Simulation summary

## AlGaIn₂As₄ (Pmm2, #25)
r2SCAN results
remark: doubtful: it includes the strain energy of another functional's geometry
enthalpy of formation: -0.45 eV atom⁻¹

## Cd2SeTe (R3m), Sb substituting for Cd (next to 3 Se and 1 Te), 1 in 14
MACE-MPA-0 (machine-learned potential) results
substitution energy E_sub: 1.76 eV

## SiGe (Pmma, #51), bismuth replacing germanium (BiGe) (next to 2 Ge and 2 Si), 1-in-16 replacement
PBE results
substitution energy E_sub: 1.40 eV

## fcc La (001) surface (Fm-3m, #225), 15.4 Å thin film
r2SCAN results
E_surf: 0.73 J/m2

## RuPt (R-3m), Ag substituting for Ru, under +1% of biaxial strain in the (0001) plane ({111} on the underlying cubic axes), 1 in 16
vdW-DF-cx results
density of electronic states g(E) within roughly 0.4 eV on either side of the Fermi level: 1.256 states/eV per atom

## Cd2SnO4 (Pbam), (010) surface, 14.9 Å film
PBEsol results
electron affinity χ: 5.38 eV

## Ta8CoNi3 (P422)
PET-OMat-S (machine-learned potential) results
mean atomic volume: 15.6 Å3/atom

## Zn₄MgO₅ (R3m, #160), gallium replacing zinc (GaZn) (site 4 of 4), x_Ga = 8.33%
PBE results
cell parameter a: 3.276 Å
c-axis lattice parameter: 39.97 Å
average bond length at the dopant site (4 nearest neighbors): 1.909 Å
volumetric strain based on volume per atom: 0.753 %

## CdPbTe₂ (R3m, #160), two-dimensional crystal, 2-layer
PBE+D3(BJ) results
cleaving energy: 0.34 J/m2

## MnFeNi (P3m1), (11-20) surface, 4.9 Å film
r2SCAN results
remark: doubtful
vacuum work function: 4.50 eV

## Heusler Co₂MnSi (110) surface (Fm-3m, #225), 5.9 Å thin film
MACE-MPA-0 (machine-learned potential) results
E_surf: 1.94 J/m2

## Cu₃Co (Pm-3m, #221)
revPBE results
density of electronic states g(E) within roughly 0.2 eV on either side of the Fermi level: 0.933 states/eV per atom
mean carrier speed at the Fermi energy: 2.373 10⁵ m/s
spin polarisation of the electronic states near the Fermi level: -70.34 %
maximum local spin moment: 1.314 μ_B

## ScInS₃ (10-10) surface (P6₃/mmc, #194), 14.4 Å thin film
LDA results
VBM depth below vacuum: 5.80 eV

## CoPdGeSi (P4mm)
MACE-MPA-0 (machine-learned potential) results
bulk modulus K: 147 GPa

## TaRb₃O₈ (I-42m, #121)
HSE06@PBE results
computed widest gap in the density of states around EF: 5.781 eV
computed energy of the lowest unoccupied state relative to the highest occupied state: 5.781 eV

## 3R-MoS₂ (R3m, #160)
LDA results
mean atomic volume: 16.8 Å3/atom
expt.: volume = 17.68 Å³/atom (diffraction)